Computed values

Compound	Symmetry	System	Method	Result	experimental value
Cu$_2$GaScO$_4$	P$\bar{3}$m1	using the Cu$_2$GaAlO$_4$ cell parameters	HSE06	calculated minimum direct energy gap 3.328 eV	-
cubic K$_2$Sn$_2$O$_3$	-	(111)-plane biaxial strain: +0.8%	PBEsol	directionally averaged hole effective mass (harmonic mean) 0.209 m₀; total energy per atom referenced to zero strain 0.289 meV/atom; average in-plane stress (tensile positive) 0.451 GPa	-
ZrTaCN	R3m	-	LAK	density of states within about 0.2 eV of the Fermi energy 0.298 states/eV per atom; average v$_F$ 7.338 10⁵ m/s	-
GeScSb$_3$Te$_7$	P3m1	-	r2SCAN	directionally averaged hole effective mass (harmonic mean) 0.087 m₀	-
calcium zirconium oxide	P4mm	-	r2SCAN	atomic volume 14.2 Å^3/atom	CaZrO3 (Pm-3m): volume 12.99 Å³/atom (diffraction)
CaNiHg	Pnma	-	PBE	maximum spin magnetic moment on a single atom 0.000 μ_B	-
Bi$_4$O$_4$TeSe	Cmmm	uniaxial strain ε = +2% along [010]	HSE06@PBE	calculated electronic band gap 0.69 eV	-
β-iron monoboride	Pnma	-	PET-OMat-S (machine-learned potential)	atomic volume 8.0 Å^3/atom	volume 8.23 Å³/atom (300 K, diffraction)